First-principles data

- CaAl2Si2O8 (space group P-3): LDA (remark: doubtful: it includes the strain energy of another functional's geometry) energy of formation -3.36 eV/atom; vs observed: CaAl2Si2O8 (anorthite, P-1): formation enthalpy -1012.5 kcal/mol, or -3.3772 eV/atom (298 K)
- CdGaAsS (space group R3m): SOGGA11-X volume 24.2 Å³/atom
- PdSi2P3 (space group Imm2): MACE-MPA-0 (machine-learned potential) volume 18.3 Å³/atom
- HfNbS2Te2 (space group P3m1): LDA volume 23.1 Å³/atom
- Al3P2As (space group P-4m2), pressurized to 2 GPa: GFN1-xTB (tight binding) volume 20.9 Å³/atom
- AgNi2AlO4 (space group I-42m), +2.4% biaxial strain in the (110) plane: r²SCAN largest spin moment on one atom 1.633 μB, mean in-plane stress, positive in tension -0.794 GPa
- NbSiBi (space group P4/nmm): PET-MAD-S 1.6 (machine-learned potential) elastic constant C44 98.69 GPa, Poisson's ratio (Hill average) 0.251, longitudinal speed of sound in a polycrystal 4.649 km/s, transverse speed of sound in a polycrystal 2.679 km/s, elastic Debye temperature 328.6 K
- V5Ru intermetallic (space group Cmmm), (100) biaxial strain, ε = +0.75%: SG4 density of states within about 0.2 eV of the Fermi level 0.996 states/eV per atom, energy relative to the unstrained cell 1.250 meV/atom, mean in-plane stress, positive in tension 2.047 GPa
- YAuIn (space group P-62m): r²SCAN (remark: without LO-TO splitting) top optical phonon 170 cm-1
- zinc-blende ZnS (space group F-43m), -3% biaxial strain in the (111) plane: Stillinger-Weber (force field) volume 19.3 Å³/atom; vs observed: unstrained ZnS (F-43m): volume 20.51 Å³/atom (diffraction)
- Ta2PtCu3 intermetallic (space group R-3m): r²SCAN volume 14.1 Å³/atom
- Au2AgZn (space group P4mm): GGA-PBEsol (remark: without LO-TO splitting) top optical phonon 178 cm-1
- Mg3Zn2Se5 (space group R-3m): HSE energy of formation -1.05 eV/atom
- cesium rubidium beryllium phosphide (Cs2Rb2BeP2) (space group R-3m): WC theoretical band gap 0.98 eV
- scandium titanium nitride (Sc3TiN4) (space group Cmmm): GGA-PBEsol volume 10.6 Å³/atom
- Cu4SiP (space group R-3m): r²SCAN+SOC theoretical band gap 0.00 eV